| formula | symmetry | case | method | result | lab value |
|---|---|---|---|---|---|
| IrHfSr2O6 | #12 | pressurized to 10 GPa | rSCAN | average DOS within approximately ±0.2 eV of the Fermi level 0.332 states/eV per atom; spin polarization P close to the Fermi level -91.03 %; largest single-site spin moment (m_max) 0.619 μ_B | - |
| U2N2Te | #139 | - | LDA | magnetization M 0.79 μ_B/atom | - |
| Hg3ZnS2Se2 | P3m1 | +1% uniaxial strain along [1-100], other dimensions held | Stillinger-Weber (force field) | ΔE vs. the undeformed cell 0.772 meV/atom; stress along the uniaxial loading direction (positive for tension) 0.971 GPa | - |
| Ca3PSb | #59 | - | GGA-PBEsol | mean atomic volume 28.0 Å³/atom | - |
| RuTiSr2O6 | #139 | - | r²SCAN | average DOS within approximately ±0.4 eV of the Fermi level 0.216 states/eV per atom; spin polarization P close to the Fermi level -97.66 %; largest single-site spin moment (m_max) 1.248 μ_B | - |
| PtRu5Nb4 | #12 | - | LDA | mean atomic volume 15.0 Å³/atom | - |
| Sn4CuMnSc2 | #38 | - | SevenNet-l3i5 (machine-learned potential) | lowest zone-center optical phonon frequency (negative if imaginary) 24.81 cm^-1 | - |
| In4NP2Sb | #156 | - | r²SCAN | formation energy from the elements -0.07 eV per atom | - |
| Ge7SiC8 | #160 | - | GFN1-xTB (tight binding) | theoretical energy band gap 0.00 eV | - |
| Zr3Ta5N8 | Amm2 | - | rVV10 | theoretical energy band gap 0.00 eV | - |
| VRh3 | Pm-3m | +2.4% biaxial strain in the (111) plane | r²SCAN | mean atomic volume 14.0 Å³/atom | unstrained VRh3 (Pm-3m): volume = 13.55 Å³/atom (diffraction) |
| Hg4CdSe5 | #82 | - | r²SCAN | bulk modulus K 50 GPa | - |
| C12H12CrO6 | R3 | at 1.5 GPa | HSE06+D3(BJ) | theoretical energy band gap 4.46 eV | - |
| SrBaCl4 | #123 | - | GAM | lowest zone-center optical phonon frequency (negative if imaginary) 52.56 cm^-1; mean electronic dielectric constant ε_∞ 2.775; zero-frequency electronic refractive index (directional average) 1.666; double refraction (n_e − n_o) 0.000 | - |
| Pt3Cr | #194 | - | PBEsol+DMFT | maximum PM-phase persistent d-shell moment 3.187 μ_B; largest instantaneous d-shell magnetic moment 3.526 μ_B | - |
| SbAlCl6 | C2/m | - | HSE06+D3 | mean atomic volume 32.3 Å³/atom | - |